1. Na2AgCl3 [Immm, #71], biaxial ε∥ = -2%, (001) plane: DFT-HSE06 calculated Eg^dir 4.607 eV, strain-induced change in total energy 2.753 meV per atom, mean in-plane stress σ∥ (positive = tensile) -1.000 GPa
2. ordered Mg0.75Zn0.25S0.25Te0.75 [R3m, #160]: DFT-HSE06 calculated Eg^dir 2.469 eV
3. ordered Cd0.5Zn0.5S0.5Se0.5 [R3m, #160], with the lattice vectors of HgZnSSe: DFT-r2SCAN calculated Eg^dir 1.593 eV; vs experiment: Cd0.5Zn0.5S0.5Se0.5 (wurtzite, P63mc): band gap 2.45 eV (film, 300 K, optical transmission)
4. Sc2O2ClBr [P4mm]: SOGGA calculated Eg^dir 3.852 eV